1. anatase TiO2, relaxed from anatase: HSE06 hybrid DFT theoretical smallest direct gap 3.992 eV; vs measured: smallest direct gap 3.5 eV (anatase)
2. Sr2ZrSnO6 in P4mm: HSE06@PBE theoretical smallest direct gap 4.768 eV
3. ordered MoS1.5Se0.5 in P2/m: HSE06 hybrid DFT theoretical smallest direct gap 1.894 eV
4. ordered InTe0.5Se0.5, ultrathin sheet, in-plane strain: +3%, biaxial: HSE06 hybrid DFT theoretical smallest direct gap 1.778 eV
5. MoTe2, sheet: PBE0@PBE theoretical smallest direct gap 2.333 eV
6. BeZnO2 in C2/m: HSE06@PBE theoretical smallest direct gap 4.040 eV
7. SnSi2Ge3 in I-4m2: DFT (PBE) (remark: doubtful: the gap is so narrow that the bands may be crossed or inverted) theoretical smallest direct gap 0.133 eV
8. GeSb2Se2Te2, ultrathin sheet, in-plane strain: +3.6%, biaxial: GLLB-SC theoretical smallest direct gap 0.631 eV
9. Si2GeO6 in C222: r2SCAN+rVV10 theoretical smallest direct gap 5.100 eV
10. ordered CdS0.5Se0.5 in P3m1, under biaxial strain of +2.4% in the (10-10) plane: HSE06@PBE theoretical smallest direct gap 1.208 eV
11. YBiV2O8 in I-4m2: DFT (PBE) theoretical smallest direct gap 2.978 eV; vs measured: Bi0.5Y0.5VO4 (alloy, I41/amd): band gap 2.7 eV (diffuse reflectance onset)
12. ordered Cd0.5Zn0.5O in R3m, under biaxial strain of +3% in the (10-10) plane: HSE03 (remark: doubtful: the step to a band edge, which was taken from another method's bands, may not hold here) theoretical smallest direct gap 0.995 eV
13. TiSi2O6 in C222, under biaxial strain of +2.4% in the (100) plane: HSE06 hybrid DFT theoretical smallest direct gap 5.870 eV
14. Cd3SeTe2 in P3m1: GW (G0W0 from PBE) theoretical smallest direct gap 0.981 eV
15. HfZrTi2O8 in I-4, under biaxial strain of +1.5% in the (001) plane: GLLB-SC theoretical smallest direct gap 5.491 eV
16. ordered Hg0.5Mg0.5S in P3m1, under uniaxial strain of +1% in the [0001] direction: GW (G0W0 from PBE) theoretical smallest direct gap 1.392 eV
17. In3AlPAs3 in P3m1: PBEsol0 theoretical smallest direct gap 1.508 eV
18. Pb2ZrTiO6 in P4mm, under uniaxial strain of -3% in the [110] direction: SCAN (remark: doubtful: it relaxed to a cell whose proportions differ from the given one's by over 8%) theoretical smallest direct gap 2.752 eV
19. Cs2FBr in R-3m: r2SCAN+D3(BJ) theoretical smallest direct gap 4.912 eV
20. Sc2O3 in Pbcn: DFT (PBEsol) theoretical smallest direct gap 3.579 eV; vs measured: Sc2O3 (Ia-3): band gap 6.0 eV (approximate)
21. SnGe5Se6 in Pm, +1% biaxial strain in the (001) plane, other dimensions held: DFT (PBEsol) (remark: doubtful: the gap is so narrow that the bands may be crossed or inverted) theoretical smallest direct gap 0.146 eV
22. Ga3PAs2 in P3m1: DFT (PBEsol) theoretical smallest direct gap 0.774 eV
23. ZnPb2O3, ultrathin sheet: DFT (PBE) theoretical smallest direct gap 1.944 eV
24. Sr3ZrTi2O9 in P-3m1, under uniaxial strain of -3% in the [0001] direction: DFT-LDA theoretical smallest direct gap 2.309 eV